Computed values

Ba4Pt2ZnCuSb4 in Imm2 (under uniaxial strain of -1% in the [001] direction) was studied in hybrid DFT (HSE06), where its atomic volume equals 30.0 Å³/atom. TaTiB4 in Pmmm (periodic 1/1 multilayer) was studied in PET-MAD-S 1.6 (machine-learned potential), where its E_form equals -0.94 eV per atom. Within HSE03, A15 Ti3Pt is found to have an average DOS within approximately ±0.2 eV of the Fermi level of 0.943 states/eV per atom. Kr in P63/mmc (at 3 GPa) was studied in ωB97X, where its calculated Eg (direct) equals 13.34 eV. In experiments on Kr (Fm-3m) at ambient pressure, the band gap is 11.6 eV (exciton series limit in absorption and reflection). Within DFT (r2SCAN), ordered Cd0.5Zn0.5S in Pmc2_1 is found to have a lowest zone-center optical phonon frequency (negative if imaginary) of 45.95 cm-1, an average κL at room temperature of 11.51 W/mK and a κl,avg (300 K, no isotope scattering) of 12.16 W/mK. Cs4Cu3Ag in Pmm2 ((001) in-plane biaxial strain of +1%) was studied in HISS, where its atomic volume equals 43.8 Å³/atom. Within DFT-PBEsol, NbW5Mo2 in I4/mmm (remark: without LO-TO splitting) is found to have a highest phonon wavenumber at q = 0 (without LO–TO splitting) of 279 cm-1. Within optB88-vdW, Nb6InSn in Pm-3 (under uniaxial strain of -2% in the [001] direction) is found to have a calculated electronic band gap of 0.00 eV. MgIrZn2 in I-4m2 was studied in DFT (LDA), where its atomic volume equals 13.8 Å³/atom. Ba3ZrAl2O9 in P-3m1 was studied in DFT (r2SCAN), where its atomic volume equals 12.9 Å³/atom. Within hybrid DFT (HSE06), TiRuAl4 in Amm2 (remark: doubtful: it includes the strain energy of another functional's geometry) is found to have an E_form of -0.52 eV per atom. Within DFT-PBEsol, Pt7Cu in Fm-3m is found to have an atomic volume of 14.6 Å³/atom. When Pt7Cu (Fm-3m) is measured, the volume is 14.77 Å³/atom (diffraction).